When a sheet of Sc2Ge2S5 is calculated with DFT (PBE), the ionization potential (IP) is 5.97 eV.
When baddeleyite-type HfO2(0 0 1) surface (slab thickness = 5.2 Å) is calculated with DFT (PBE), the ionization potential (IP) is 7.08 eV.
When a sheet of alpha-MgCl2 (R-3m) (2L) is calculated with HSE06@PBE, the ionization potential (IP) is 9.17 eV.
When TiO2(0 0 1) surface (Pnma) (slab thickness = 13.5 Å) is calculated with TPSS, the ionization potential (IP) is 6.59 eV. In experiments on TiO2 (P42/mnm), the ionisation energy is 7.36 eV (single crystal, (001) face, photoelectron spectroscopy).
We ran DFT (PBE) on the (110) surface of rock-salt CaO (Fm-3m) (3.4 Å film) and found that its ionization potential (IP) is 3.84 eV.
When ordered LiCl0.5Br0.5(11-20) surface (P3m1) (slab thickness = 8.0 Å) is calculated with DFT (PBE), the ionization potential (IP) is 7.23 eV.
We ran DFT (PBE) on Al3N2As(1 0 0) surface (Imm2) (slab thickness = 6.6 Å) and found that its ionization potential (IP) is 5.30 eV.
We ran rev-vdW-DF2 on a sheet of ordered Hf0.5Zr0.5S2 (C2/m) (2L) and found that its ionization potential (IP) is 6.52 eV.
We ran DFT (PBE) on the (100) surface of rutile-type ZrO2 (P42/mnm) (7.4 Å film) and found that its ionization potential (IP) is 7.42 eV.
We ran HSE06@PBE on a sheet of ordered Hf0.5Zr0.5NCl and found that its ionization potential (IP) is 7.33 eV.
When a (110) film of AlAs (around 12 angstroms thick, outermost arsenic swapped out for antimony) is calculated with DFT (PBEsol), the ionization potential (IP) is 4.71 eV.
We ran DFT (PBE) on the (001) surface of alpha-cristobalite SiO2 (P41212) (8.9 Å film) and found that its ionization potential (IP) is 8.10 eV. As measured, SiO2 (amorphous) has an ionisation energy of 9.4 eV.
When SrCO3(1 1 0) surface (Pnma) (slab thickness = 5.6 Å) is calculated with DFT (PBE), the ionization potential (IP) is 5.83 eV.
When chalcopyrite MgSiAs2(1 1 0) surface (slab thickness = 8.4 Å) is calculated with HSEsol, the ionization potential (IP) is 5.65 eV.
We ran HSE06@PBE on a (100) film of Ga2O3 (around 12 angstroms thick, outermost gallium swapped out for indium) and found that its ionization potential (IP) is 7.77 eV.
We ran DFT (PBEsol) on GaAl2As3(0 1 0) surface (Imm2) (slab thickness = 12.2 Å) and found that its ionization potential (IP) is 5.17 eV.
We ran DFT (r2SCAN) on rock salt KCl(0 0 1) surface (Fm-3m) (slab thickness = 6.2 Å) and found that its ionization potential (IP) is 6.55 eV. When KCl (Fm-3m) is measured, the ionisation energy is 8.6 eV (slow-electron absorption).
When Ge5C(1 0 0) surface (I-4m2) (H-terminated 3.7 Å slab) is calculated with DFT (PBEsol), the ionization potential (IP) is 4.24 eV.
When GaIn2P2Sb(11-20) surface (P3m1) (slab thickness = 8.5 Å) is calculated with DFT (PBE), the ionization potential (IP) is 4.86 eV.
We ran DFT (PBEsol) on wurtzite InN(10-10) surface (slab thickness = 9.3 Å) and found that its ionization potential (IP) is 5.28 eV.
When c-BP(1 1 0) surface (slab thickness = 9.6 Å) is calculated with SCAN, the ionization potential (IP) is 5.85 eV.
When zinc blende ZnTe(1 1 0) surface (slab thickness = 8.7 Å) is calculated with HSE06@PBE, the ionization potential (IP) is 5.73 eV. Experiment gives it an ionisation energy of 5.75 eV ((110) face).
When GaIn2Sb3(11-20) surface (P3m1) (slab thickness = 6.8 Å) is calculated with DFT (PBEsol), the ionization potential (IP) is 4.62 eV.
When Te(I) in a sheet of NbS2I2 (8.33% Te doping) is calculated with HSE06@PBE, the ionization potential (IP) is 5.77 eV.
When hexagonal GaN(10-10) surface (slab thickness = 5.5 Å) is calculated with DFT (PBEsol), the ionization potential (IP) is 5.81 eV. Measurements on GaN (P63mc) find an ionisation energy of 7.5 eV (p-type; sum of electron affinity and band gap).
We ran r2SCAN+D3(BJ) on a sheet of ordered InTe0.5Se0.5 (P3m1) (1-layer slab) (remark: doubtful) and found that its ionization potential (IP) is 5.91 eV.
When Te(Se)^0 in a sheet of BiSbSeTe2 (35-site supercell) is calculated with SCAN, the ionization potential (IP) is 5.34 eV.
When a sheet of ZnPS3 (C2/m) (1-layer slab) is calculated with rev-vdW-DF2, the ionization potential (IP) is 6.22 eV.
When ordered PbSe0.6Te0.4(1 0 0) surface (C2/m) (slab thickness = 12.7 Å) is calculated with DFT (LDA), the ionization potential (IP) is 5.03 eV.
We ran HSE06@PBE on AlB3N3P(0 1 0) surface (Cm) (slab thickness = 5.6 Å) and found that its ionization potential (IP) is 6.13 eV.
When the (0001) surface of β-Ge3N4 (P63/m) (7.7 Å film) is calculated with TPSS, the ionization potential (IP) is 5.93 eV.
When the (0 0 1) facet of sellaite (MgF2) (slab thickness = 4.6 Å) is calculated with HSE06@PBE, the ionization potential (IP) is 9.45 eV.